{"compound": "zinc-blende indium monoarsenide", "space_group": "F-43m, No. 216", "method": "a fit to the RPA's screening (on r²SCAN's bands)", "range-separation parameter [Å⁻¹]": 1.17}
{"compound": "ZnBe3Se4", "space_group": "P-43m", "method": "HSE06 hybrid DFT", "E_form [eV per atom]": -0.9}
{"compound": "Rb3BiS3", "space_group": "P213, No. 198", "method": "r2SCAN meta-GGA", "ρ [g/cc]": 3.85, "energy relative to competing phases [meV atom⁻¹]": -87, "cohesive energy of the solid [eV per atom]": 3.04}
{"compound": "Tl3AsS3", "space_group": "R3m, No. 160", "method": "HSE06 hybrid DFT", "theoretical lowest direct bandgap [eV]": 1.50, "theoretical Eg (with SOC) [eV]": 1.44}
{"compound": "CuGaSiTe2Se2", "space_group": "C2, No. 5", "method": "HSE06 hybrid DFT", "theoretical lowest direct bandgap [eV]": 2.21}
{"compound": "NbRuW17S35", "space_group": "P3m1", "method": "r²SCAN+rVV10", "E_form [eV per atom]": -0.9}
{"compound": "Cs2NaLuH6", "space_group": "Fm-3m", "method": "PBEsol ΔSCF, scaled to measurement", "estimated E_abs (Ce³⁺, lowest 4f→5d) [eV]": 2.43}
{"compound": "AlZr3Ti5WO20", "space_group": "P-1, No. 2", "method": "r2SCAN meta-GGA", "theoretical band-gap energy [eV]": 1.1}
{"compound": "SrAl2O(BO3)2", "space_group": "P21/m", "method": "r2SCAN meta-GGA", "net magnetization [Bohr magnetons per atom]": 0.0}
{"compound": "BiInO3 (bismuth indate)", "space_group": "I4/m, No. 87", "method": "r2SCAN meta-GGA", "incompressibility [GPa]": 44}
{"compound": "Pd3Cu", "space_group": "P2/m, No. 10", "method": "r2SCAN meta-GGA", "E_form [eV per atom]": 0.0}
{"compound": "K11CuSi12O12N12", "space_group": "P1", "method": "r²SCAN+rVV10", "modulus of elasticity in shear [GPa]": 46, "modulus of elasticity [GPa]": 118}